DFT results

## IrNiSi2 in P4mm
PET-OMat-S (machine-learned potential) results
remark: without LO-TO splitting
highest zone-center phonon frequency: 394 cm-1

## wurtzite aluminum arsenide
DFT (LDA) results
remark: without LO-TO splitting
highest zone-center phonon frequency: 363 cm-1
experimental value: AlAs (zinc blende, F-43m): highest zone-centre phonon = 363 cm⁻¹ (Raman)

## Ru5Pt3Ni2 in P2/m
MACE-MPA-0 (machine-learned potential) results
remark: without LO-TO splitting
highest zone-center phonon frequency: 216 cm-1

## Zn7S4Se3 in R3m
optB88-vdW results
remark: without LO-TO splitting
highest zone-center phonon frequency: 334 cm-1

## H4MgZnO4 in C2/m
LDA+U results
remark: without LO-TO splitting
highest zone-center phonon frequency: 3624 cm-1

## MgAl3B8 in Pmmm
PET-MAD-S 1.6 (machine-learned potential) results
remark: without LO-TO splitting
highest zone-center phonon frequency: 886 cm-1

## ordered Ge0.2Si0.8C in P3m1
DFT-PBEsol results
remark: without LO-TO splitting
highest zone-center phonon frequency: 910 cm-1

## Sr3Zr2RuO9 in P4/mmm
MACE-MPA-0 (machine-learned potential) results
remark: without LO-TO splitting
highest zone-center phonon frequency: 758 cm-1